As measured, CaO3Pt (Cmcm) has a = 3.126, b = 9.92, c = 7.351 Å (on the paper's own axes). With r²SCAN+D4, we obtain for post-perovskite CaO3Pt a lattice parameter a of 3.135 Å, a b-axis lattice constant of 9.854 Å and a unit-cell parameter c of 7.335 Å.